Simulation summary

crystal; space group; case; measured; theory; result
SrNi4Ge3; P4/mmm; -; -; r²SCAN; calculated Eg 0.00 eV
NiInCl3; I4/mcm; transition: Néel; -; r²SCAN+U+rVV10 fit to orders, mean field; T_N^MF (total-energy mapping) 523 K
Bi2HgF8; R-3m; -; -; PBEsol; volume per atom 13.3 Å^3/atom
PdAuF5; P-1; -; -; r²SCAN; ΔHf -1.28 eV per atom
Zr3N2Se2Br2; R-3m; -; -; HSE06; calculated minimum direct energy gap 1.80 eV
K3CuZn2As3; P-62m; -; -; r²SCAN, from the elastic constants; "polycrystalline longitudinal sound velocity 4.16 km s⁻¹; vt (polycrystal) 2.37 km s⁻¹; Debye characteristic temperature from elastic data 258 K"
MgS; F-43m; -; MgS (Fm-3m): volume 17.61 Å³/atom (diffraction); PBE; volume per atom 23.1 Å^3/atom
Cs7Mn2F11; Cmmm; -; -; r²SCAN+U; "largest atomic magnetic moment 4.24 μ_B; saturation magnetisation μ_0M_s 0.00 T; magnetic energy difference ΔE = E_other − EFM (lowest-energy other order) -15.8 meV per magnetic atom"
LuAgBr4; P2/c; -; -; r²SCAN+rVV10; calculated Eg 3.20 eV
CdGeN2; I-42d; -; -; PBEsol; volume per atom 13.0 Å^3/atom
LiGd2MoO6; P-1; element: Li; -; r²SCAN; calculated energy gap Eg of the lithium-filled host 0.84 eV
MgMnF5; P-1; -; -; r²SCAN+U; "largest atomic magnetic moment 3.26 μ_B; saturation magnetisation μ_0M_s 0.00 T; magnetic energy difference ΔE = E_other − EFM (lowest-energy other order) -10 meV per magnetic atom"
TeO2; Pnma; -; TeO2 (amorphous): optical gap 3.79 eV (UV optical absorption); HSE06; calculated Eg 3.19 eV
La5In3Br; P6_3/mcm; -; volume 31.74 Å³/atom (293 K, diffraction); r²SCAN; volume per atom 32.4 Å^3/atom
ScMgPd4Si4; P4/mmm; spin-paired calculation; -; r²SCAN; ΔHf -0.67 eV per atom
Ta3Co8Be3; Fm-3m; -; -; r²SCAN; ΔHf -0.14 eV per atom